| formula | symmetry | system | functional | remark | static dielectric constant κ | expt. |
|---|---|---|---|---|---|---|
| B3 quicklime | - | - | LDA | - | 6.8 | CaO (Fm-3m): static permittivity = 11.8 (283 K, dielectric measurement at 2 MHz) |
| LiTaF6 | Fm-3m | on the lattice of LiVF6 | r2SCAN | - | 5.1 | - |
| Ca4SSe3 | Cmmm, orthorhombic | - | PBEsol | - | 12.1 | - |
| RbMg4SbBi2 | P4/mmm, tetragonal | - | r2SCAN+D3(BJ)-ATM | doubtful | 14.4 | - |